DFT results

1. cesium tantalum niobium oxide (Cs₃TaNb₂O₉) (No. 65): SevenNet-0 (machine-learned potential) energy of formation -2.29 eV per atom
2. NbO₆SbSr₂ (No. 87): MACE-MPA-0 (machine-learned potential) energy of formation -2.56 eV per atom
3. SrSi2 (P-3m1): DFT-PBE energy of formation -0.36 eV per atom [measured: SrSi2 (I41/amd): formation enthalpy -120.9 kJ/mol (298 K, Knudsen effusion mass spectrometry and weight loss)]
4. YAl3O6 (R3): DFT-PBE (remark: doubtful: it includes the strain energy of another functional's geometry) energy of formation -3.03 eV per atom